DFT results

[HSE] Ga6P5As (P-4m2), S substituting for P (site 3 of 3), 1 in 20: computed widest gap near the Fermi level = 1.759 eV, computed gap between filled and empty levels = 0.000 eV
[HSE] monoclinic HfO₂: computed widest gap near the Fermi level = 5.620 eV, computed gap between filled and empty levels = 5.620 eV [measured: band gap 5.8 eV (monoclinic)]
[HSE] rutile GeO₂ (P4₂/mnm), selenium replacing germanium, 12.5% Se substitution: computed widest gap near the Fermi level = 2.851 eV, computed gap between filled and empty levels = 2.851 eV [measured: undoped GeO2 (rutile, P42/mnm): band gap 4.68 eV (10 K, optical absorption)]
[DD-r²SCANH] Mg₂O₄Si (P3̄m1), iron replacing silicon, 1 in every 6 substituted (remark: doubtful): computed widest gap near the Fermi level = 3.812 eV [measured: undoped Mg2O4Si (forsterite, Pnma): band gap 8.7 eV (300 K, normal-incidence specular reflectance)]
[HSE] F₆HgMn (R3̄), neutral manganese vacancy, calculated in a cell of 32 atoms: computed widest gap near the Fermi level = 1.866 eV, computed gap between filled and empty levels = 0.000 eV, net spin moment of the cell = 7 μB, largest spin moment on one atom = 2.853 μB
[HSE] monoclinic Ga₂S₃ (Cc), beryllium replacing gallium (site 2 of 2), 1 in every 12 substituted: computed widest gap near the Fermi level = 2.514 eV, computed gap between filled and empty levels = 0.000 eV, largest spin moment on one atom = 0.190 μB [measured: undoped Ga2S3 (Cc): band gap 3.4 eV]
[HSE12s] GaSF, neutral S vacancy in a sheet, 48-atom cell: computed widest gap near the Fermi level = 2.932 eV, computed gap between filled and empty levels = 2.932 eV
[evGW@r²SCAN] AlGa₃Sb₄ (Pm), indium replacing aluminum, 1 in every 4 substituted: computed widest gap near the Fermi level = 0.725 eV, computed gap between filled and empty levels = 0.725 eV
[DFT-LDA] chalcopyrite-type P₂SnZn, hafnium replacing zinc, 1 in every 8 substituted (remark: doubtful: the moment doesn't fit the electron count, so bands are partly filled on this k-mesh): computed widest gap near the Fermi level = 0.580 eV, computed gap between filled and empty levels = 0.000 eV [measured: undoped P2SnZn (chalcopyrite, I-42d): band gap 1.66 eV (at Γ)]
[PBE0+SOC] As₄Ga₆InSb₃ (P1), neutral antisite antimony on the arsenic sublattice (site 1 of 4), calculated in a cell of 28 atoms: computed widest gap near the Fermi level = 1.074 eV, computed gap between filled and empty levels = 1.074 eV
[GW (G0W0@r²SCAN)] Ca2GeS4 (P21), Se substituting for S (site 3 of 4), 1 in 16: computed widest gap near the Fermi level = 4.024 eV, computed gap between filled and empty levels = 4.024 eV
[revPBE0] Ag₃FrRb₂Sb₂ (R3̄m), neutral argon interstitial, calculated in a cell of 32 atoms: computed widest gap near the Fermi level = 2.280 eV, computed gap between filled and empty levels = 2.280 eV
[HSE] Cu₂GeTe₄Zn (I4̄2m), beryllium replacing zinc, 1 in every 5 substituted (remark: doubtful): computed widest gap near the Fermi level = 0.438 eV, computed gap between filled and empty levels = 0.438 eV
[HSE] Al₂Cu₂SSe₃ (C2), cobalt replacing copper, 8.33% Co substitution: computed widest gap near the Fermi level = 1.875 eV, computed gap between filled and empty levels = 1.875 eV, net spin moment of the cell = 2 μB, largest spin moment on one atom = 1.868 μB
[HSEsol] InGa3TeSe3 (P3m1): computed widest gap near the Fermi level = 1.106 eV, computed gap between filled and empty levels = 1.106 eV
[r²SCANh] Ca4IrO6 (R-3c), Al substituting for Ir, 1 in 4 (remark: doubtful: the cell isn't fully relaxed): computed widest gap near the Fermi level = 2.976 eV, computed gap between filled and empty levels = 0.170 eV, net spin moment of the cell = 4 μB, largest spin moment on one atom = 0.864 μB